Simulation summary

Calculations on In₂CaGeO₆ (R3) (80% unlike-species pairs, R3 ordering) with PBEsol yield a calculated band gap of 1.8 eV.
Calculations on C6N6Se3 (P21) (at 2 GPa) with r2SCAN+D3(BJ) yield a calculated band gap of 0.7 eV.
With r²SCAN, we obtain for Ni₅Co₆Nb (Cmmm) a calculated band gap of 0.0 eV.
With r²SCAN, we obtain for ordered In₀.₈Al₀.₂As (Cm) (+0.75% isotropic strain within the (100) plane) a calculated band gap of 0.5 eV.
With HSE06, we obtain for ScPd2Ga4 (R-3m) (+1% uniaxial strain along [11-20]) a calculated band gap of 0.0 eV.
With HSE06, we obtain for 2H delafossite AlAgO₂ (+4.5% [0001]/[112̄0] shear strain) a calculated band gap of 2.9 eV. In the lab, unstrained AlAgO2 (Pna21) shows a band gap of 2.95 eV (powder).
With GW (G₀W₀@HSE06), we obtain for PtSeO₄ (Cmcm) (P = 7.5 GPa) a calculated band gap of 2.2 eV.
Calculations on ZnCdMgSe₃ (P6₃mc) (P = 6 GPa) with DSH yield a calculated band gap of 2.9 eV.
Calculations on ZrPt₈ (I4/mmm) with HSE06 yield a calculated band gap of 0.0 eV.
With HSE06, we obtain for Ag2AuI3Br2 (P-1) (on the lattice of K2AuI3Br2) a calculated band gap of 1.0 eV.
Calculations on C6H10N22O4 (P-1) (at 3 GPa) with HSE06+D3(BJ) yield a calculated band gap of 3.8 eV.
Calculations on Ga₂AlIn₃P₃Sb₃ (P31m) with HSE06 yield a calculated band gap of 0.6 eV.
Calculations on SiTe (Cmc2₁) ([001] axis strained uniaxially by +1.5%) with HSE06 yield a calculated band gap of 0.8 eV. As measured, unstrained SiTe (amorphous) has an optical gap of 1.24 eV (mobility edge to mobility edge transition, pump-probe reflectivity).
With HSEsol, we obtain for RbTl₂AsF₆ (Fm3̄m) a calculated band gap of 3.5 eV.
Calculations on Nb₅B₆ (Cmmm) (-2.4% isotropic strain within the (100) plane) with LDA yield a calculated band gap of 0.0 eV.
With M06-SX, we obtain for InLaMg₂Si (I4mm) a calculated band gap of 0.0 eV.